Computed values

ZrTe (R-3m) by r2SCAN -> volume 29 Å³/atom [measured: ZrTe (P-6m2): volume = 23.68 Å³/atom (diffraction)]
AcFeO₃ (R3̄c) by HSE06 -> volume 13 Å³/atom
KTa(BO₃)₂ (Pa3̄) by r2SCAN -> volume 12 Å³/atom
OsAsSe (P21/c) by r2SCAN+rVV10 -> volume 18 Å³/atom
Pr₂MgPdO₆ (P2₁/c) by r2SCAN -> volume 12 Å³/atom
CaSn₂O₅ (Cmcm) by HSE06 -> volume 14 Å³/atom
Na₃Er₄MgPd₂₄O₃₂ (Imm2) by r2SCAN -> volume 12 Å³/atom
Cu₂BeTiTe₄ (P4̄2m) by HSEsol -> volume 25 Å³/atom